1. triclinic CaTiP₂O₆ [P1, No. 1]: r2SCAN+U volume 13.5 Å³ per atom
2. monoclinic Hf₄FeC₃P₂ [P2₁/m, No. 11]: r²SCAN magnetic moment 0.00 μB per atom
3. Co8B [Fm-3m], (210) surface: r²SCAN surface energy 2.29 J/m²
4. tetragonal TiTa₃WB₅O₂₀ [I4₁md, No. 109]: HSE06 formation energy -2.66 eV per atom
5. monoclinic CsV₃TeSe₂ [P2₁/m, No. 11]: r2SCAN+D4 largest atomic moment 1.73 μB, magnetisation 0.14 T, size of the spin polarisation at Fermi level 2 %
6. Mo3CoP4 [P-6m2]: r2SCAN+rVV10 theoretical band gap 0.00 eV
7. hexagonal Ag₃ScO₃ [P6₃/mmc, No. 194]: r²SCAN volume 14.0 Å³ per atom
8. monoclinic Cu₂GeSb₂S₆ [Cm, No. 8], (11-1)-oriented surface: r2SCAN+rVV10 (remark: may be polar) surface energy 0.32 J/m²
9. orthorhombic BiFe₃O₆ [Pna2₁, No. 33]: r2SCAN+U formation energy -1.58 eV per atom
10. Zn3Au10F8 [P2/m], no spin: r²SCAN volume 14.6 Å³ per atom
11. CaMgGe2 [Cmmm]: r²SCAN density 3.77 g/cm³, energy above competing phases 90 meV/atom, cohesive energy 3.33 eV/atom, states at Fermi level 0.26 per eV per atom
12. tetragonal Ti₂RhCu₂Ge₂Si₂ [P4/mmm, No. 123]: r²SCAN magnetic moment 0.00 μB per atom
13. monoclinic CaV₃O₈ [C2/m, No. 12]: HSE06 (remark: the magnetic order is undecided) magnetic moment 0.08 μB per atom
14. trigonal Ga₂B₃ [P-3m1, No. 164]: r²SCAN magnetic moment 0.00 μB per atom
15. tetragonal LaF₂ [I4/mmm, No. 139], non-spin-polarized: r²SCAN volume 16.7 Å³ per atom
16. orthorhombic Be₄BP [Pnma, No. 62], (100)-oriented surface: r²SCAN work function 6.02 eV
17. Nb3Pd4C3 [P21/m]: r²SCAN magnetic moment 0.00 μB per atom
18. sigma-Ni2P2O7 [P21/c]: r2SCAN+U volume 10.4 Å³ per atom; vs experimental value: volume = 10.71 Å³/atom (diffraction)
19. ErCrCoSi2 [P4/nmm]: r²SCAN volume 15.5 Å³ per atom
20. Mn5Si3C [P63/mcm], (10-12) surface: r²SCAN work function 4.10 eV
21. orthorhombic SiCl₄ [Pbcn, No. 60]: HSE06 theoretical least direct gap 7.10 eV
22. triclinic Cu₃Nb₂O₈ [P-1, No. 2]: r2SCAN+U gain of the lowest order found, collinear or not, over the try's own 0.7 meV per magnetic atom, gain of a non-collinear order with the crystal held 0.0 meV per magnetic atom, gain of a non-collinear order over the lowest collinear one 0.0 meV per magnetic atom, gain of a non-coplanar order over the lowest flat or collinear one 0.0 meV per magnetic atom, lead of the lowest order, collinear or not, over parallel spins 7 meV per magnetic atom, magnetisation with spins free to turn 0.00 T
23. hexagonal LiCr₃N₄ [P6₃/mmc, No. 194]: r²SCAN magnetic moment 0.00 μB per atom
24. trigonal Y₂RuO₆ [P-3m1, No. 164]: r²SCAN (remark: the magnetic order is undecided) largest atomic moment 1.09 μB, magnetisation 0.22 T, size of the spin polarisation at Fermi level 100 %